First-principles data

Au5Ag2 (R-3m)
functional: EAM (force field)
remark: without LO-TO splitting
highest zone-center phonon frequency: 149 cm⁻¹

tetragonal In8PAs7 (I-42m)
functional: MACE-MPA-0+D3(BJ) (machine-learned potential)
remark: without LO-TO splitting
highest zone-center phonon frequency: 315 cm⁻¹

hexagonal Rb2Te (P6_3/mmc), at 6 GPa
functional: LDA
remark: without LO-TO splitting
highest zone-center phonon frequency: 153 cm⁻¹

Ag2InVO5 (P4mm)
functional: CHGNet 0.3.0 (machine-learned potential)
remark: without LO-TO splitting
highest zone-center phonon frequency: 645 cm⁻¹

NiCl2, free-standing 2D crystal
functional: PBEsol
remark: without LO-TO splitting
highest zone-center phonon frequency: 268 cm⁻¹

AlN, lattice parameters set to GaN values
functional: PBE
remark: without LO-TO splitting
highest zone-center phonon frequency: 632 cm⁻¹
measured: AlN (F-43m): highest zone-centre phonon = 646 cm⁻¹ (film, infrared spectroscopic ellipsometry)

beta′-NbRu
functional: RPBE
remark: without LO-TO splitting
highest zone-center phonon frequency: 148 cm⁻¹

MoCoNiSi6 (I4mm)
functional: SevenNet-l3i5 (machine-learned potential)
remark: without LO-TO splitting
highest zone-center phonon frequency: 422 cm⁻¹

trigonal PtSeTe (P3m1), at 2 GPa
functional: r²SCAN+rVV10
remark: without LO-TO splitting
highest zone-center phonon frequency: 196 cm⁻¹

TiO2 (Fd-3m), +2.4% biaxial strain in the (001) plane, other dimensions held
functional: PBEsol
remark: without LO-TO splitting
highest zone-center phonon frequency: 921 cm⁻¹
measured: unstrained TiO2 (rutile, P42/mnm): highest zone-centre phonon = 826 cm⁻¹ (single crystal, B2g mode)

hcp Pd (P6_3/mmc)
functional: rev-vdW-DF2
remark: without LO-TO splitting
highest zone-center phonon frequency: 220 cm⁻¹

hexagonal In2SeS (P-6m2), ε_biax = +1% in the (0001) plane
functional: PET-MAD-S 1.6+D3(BJ) (machine-learned potential)
remark: without LO-TO splitting
highest zone-center phonon frequency: 276 cm⁻¹